Calculated properties

## LiAuGe2 [P-6m2]
GGA-PBEsol results
formation energy: 0.52 eV per atom

## TiCuB [P-3m1], lattice fixed to that of TiAuB
r²SCAN results
mean distance to the nearest neighbour: 2.289 Å
mean distance from the Cu site to its 12 nearest neighbours: 2.912 Å

## Y2Cu2In [Immm]
GGA-PBEsol results
lowest optical phonon at the zone centre (negative if imaginary): 100.0 cm⁻¹
electron-phonon coupling constant λ: 0.488
electrons' mean free path at 300 K: 3.950 nm

## Li2InGaTe4 [I-4]
r2SCAN+D3(BJ) results
remark: without LO-TO splitting
highest zone-center phonon: 341 cm⁻¹

## LaNiSb2 [P4/nmm]
HSE results
calculated band gap: 0.00 eV

## TaTi2N3 [Amm2]
PET-OMAD-S (machine-learned potential) results
bulk modulus: 265 GPa

## Ti2GeO [R3m]
WC results
volume: 12.6 Å³ per atom

## SrHOI [P63mc], -3% biaxial strain in the (0001) plane
MACE-MPA-0 (machine-learned potential) results
energy relative to the unstrained cell: 9.723 meV/atom
mean in-plane stress, positive in tension: -2.274 GPa

## ScIn3N4 [P-43m]
LDA results
volume: 14.9 Å³ per atom

## SrZrPt2 [P4/mmm]
HSE results
remark: doubtful
mean Fermi velocity: 5.332 10⁵ m/s

## Cs2K3NaH4Br2 [Amm2]
r²SCAN results
density: 2.420 g/cm³
mean distance to the nearest neighbour: 2.767 Å
lattice constant a: 6.968 Å
lattice constant b: 6.965 Å
lattice constant c: 16.11 Å
mean distance from the Br site to its 2 nearest neighbours: 3.197 Å

## RbMgTeI [P3m1]
DD-r2SCANH results
calculated band gap: 4.24 eV

## LaSc3S4 [Pm-3m], +0.75% isotropic strain within the (001) plane
HSE12 results
remark: without LO-TO splitting
highest zone-center phonon: 393 cm⁻¹

## TiNbRu2 [P4/mmm], [100], [001] shear strain component = +2.4%
HSE results
density of states within about 0.2 eV of the Fermi level: 0.534 states/eV per atom
mean Fermi velocity: 4.825 10⁵ m/s
energy relative to the unstrained cell: 2.717 meV/atom
shear stress: 2.426 GPa

## CsBa2O6At [R-3]
GGA-PBEsol results
lowest optical phonon at the zone centre (negative if imaginary): 66.89 cm⁻¹
mean electronic relative permittivity: 3.956
long-wavelength refractive index (mean over directions): 1.989
birefringence (extraordinary less ordinary index): -0.005

## WAl5 [R32], +2.4% uniaxial strain along [1-100]
HSE results
lowest optical phonon at the zone centre (negative if imaginary): 149.4 cm⁻¹

## Sr2Mn3As2O2 [I-4m2]
PBEsol+U results
density of states within about 0.2 eV of the Fermi level: 0.154 states/eV per atom
spin polarisation near the Fermi level: -8.36 %
largest spin moment on one atom: 4.507 μB
observed: Sr2Mn3As2O2 (I4/mmm): ordered moment 3.4 μB (for Mn in the Mn₂As₂ layers, at 4 K, by neutron diffraction)

## rutile germanium oxide
GGA-PBEsol results
remark: without LO-TO splitting
highest zone-center phonon: 817 cm⁻¹
observed: highest zone-centre phonon 870 cm⁻¹ (rutile, B2g Raman)

## NiAs-type barium monoxide, -1% isotropic strain within the (10-10) plane
GGA-PBEsol results
lowest optical phonon at the zone centre (negative if imaginary): 84.14 cm⁻¹
mean lattice thermal conductivity at 300 K: 4.556 W/(m K)
lattice thermal conductivity across the c axis at 300 K: 4.264 W/(m K)
lattice thermal conductivity along the c axis at 300 K: 5.142 W/(m K)
mean lattice thermal conductivity at 300 K with a single isotope of each element: 4.568 W/(m K)
observed: unstrained BaO (Fm-3m): thermal conductivity 3 W/(m K) (ceramic, 298 K), thermal conductivity 3 W/(m K) (300 K, experimental value quoted from Landolt-Börnstein)

## HgBiOSe [C2], lattice fixed to that of HgBiOS
r²SCAN results
remark: without LO-TO splitting
highest zone-center phonon: 465 cm⁻¹

## silver bismuth telluride [R-3m]
PET-OMAD-S (machine-learned potential) results
elastic constant C44: 26.50 GPa
Poisson's ratio (Hill average): 0.339
longitudinal speed of sound in a polycrystal: 2.974 km/s
transverse speed of sound in a polycrystal: 1.468 km/s
elastic Debye temperature: 161.3 K

## GaSb3Se4Te2 [R3m], +1.6% isotropic strain within the (0001) plane
r2SCAN+rVV10 results
lattice constant a: 4.105 Å
lattice constant c: 57.14 Å
density: 6.010 g/cm³
mean distance to the nearest neighbour: 2.821 Å
shortest distance from Se to its first shell of neighbours: 2.624 Å
longest distance from Se to its first shell of neighbours: 2.810 Å

## RbLiCu2Br4 [I222]
HSE results
formation energy: -1.19 eV per atom

## Nb4VC2N3 [P-6m2]
r2SCAN+SOC results
formation energy: -0.89 eV per atom